Task: estimate the r2SCAN+rVV10 result for a (001) slab of TaPt2S4 (C2/m).
Answer: work function 4.74 eV

Q: What does GGA-PBEsol give for a (112) slab of Mg2RhPt2 (I4/mmm)?
A: The work function is 4.43 eV.

Q: What does r²SCAN give for a (211) slab of Nb3In (Pm-3n)?
A: The work function is 4.01 eV.

Q: What does r²SCAN give for a (111) slab of Fe3Te4 (Fd-3m)?
A: The work function is 5.15 eV.

Q: What does r2SCAN+rVV10 give for the (0001) surface of Sn2S3 (R-3m)?
A: The work function is 5.22 eV.
When Sn2S3 (Pnma) is measured, the work function is 3.97 eV (single crystal, 300 K, XPS secondary electron cutoff).

Q: What does r²SCAN give for a (110) slab of Cu2GaO4 (I4_1/amd)?
A: The work function is 6.22 eV.

Task: estimate the r²SCAN result for a (10-10) slab of ZnScZr2N2 (P6_3/mmc).
Answer: work function 3.28 eV

Q: What does r²SCAN give for the (211) surface of LiMgPt2 (Fm-3m)?
A: The work function is 4.03 eV.

Task: estimate the r²SCAN result for a (013) slab of MnNi2 (Immm).
Answer: work function 4.79 eV

Task: estimate the r²SCAN result for a (210) slab of Y2RuIr (P4/mmm).
Answer: work function 3.01 eV

Q: What does r²SCAN give for a (100) slab of perovskite SrIrO3?
A: The work function is 5.16 eV.
In experiments on SrIrO3 (orthorhombic perovskite, Pnma), the work function is 5.3 eV (film, XPS secondary electron cut-off).

Task: estimate the r²SCAN result for a (221) slab of WRu2Os (Cmcm).
Answer: work function 4.92 eV

Task: estimate the r²SCAN result for the (001) surface of tetragonal CrB (I41/amd).
Answer: work function 4.10 eV
As measured, CrB (Cmcm) has a work function of 3 eV (thermionic emission).

Task: estimate the r²SCAN result for a (101) slab of Y5Rh4 (Pnma).
Answer: work function 3.22 eV

Task: estimate the r²SCAN result for a (310) slab of Zr2Ir (I4/mcm).
Answer: work function 3.58 eV

Task: estimate the r²SCAN result for a (0001) slab of YTh2N2 (P-3m1).
Answer: work function 3.65 eV

Q: What does r²SCAN give for the (110) surface of NbAs (I41md)?
A: The work function is 3.97 eV.

Task: estimate the r²SCAN result for a (10-11) slab of PtZn3 (P6_3/mmc).
Answer: work function 4.28 eV

Q: What does r2SCAN+rVV10 give for a (102) slab of ScGe2VSe6 (F222)?
A: The work function is 5.19 eV.

Q: What does rev-vdW-DF2 give for the (001) surface of W2Te3 (C2/m)?
A: The work function is 4.18 eV.

Q: What does r²SCAN give for the (11-1) surface of Pd2GaGe (P21/m)?
A: The work function is 4.48 eV.

Q: What does r²SCAN give for the (10-12) surface of ZrCuSn (P63/mmc)?
A: The work function is 4.23 eV.

Q: What does r²SCAN give for the (150) surface of HfZr2CN2 (Immm)?
A: The work function is 2.20 eV.

Q: What does r²SCAN give for a (011) slab of Ca2Pt (Pnma)?
A: The work function is 2.74 eV.

Task: estimate the r²SCAN result for a (110) slab of Sc2Ir3Al9 (Cmcm).
Answer: work function 4.54 eV

Q: What does r²SCAN give for the (121) surface of MnPd4 (I4/m)?
A: The work function is 4.92 eV.

Task: estimate the r²SCAN result for a (11-22) slab of La3AlN (P6_3/mmc).
Answer: work function 2.83 eV

Task: estimate the r²SCAN result for a (101) slab of V2Ru (I4/mmm).
Answer: work function 3.70 eV

Q: What does r²SCAN give for the (11-1) surface of Pt2GaSi (P21/m)?
A: The work function is 4.58 eV.

Q: What does r²SCAN give for the (100) surface of Ni4SnGe (P21/m) (no spin)?
A: The work function is 4.56 eV.

Task: estimate the GGA-PBEsol result for a (111) slab of Hf2ReZn (Fm-3m).
Answer: work function 3.70 eV

Q: What does r²SCAN give for a (100) slab of Co19Si8B4 (C2)?
A: The work function is 4.81 eV.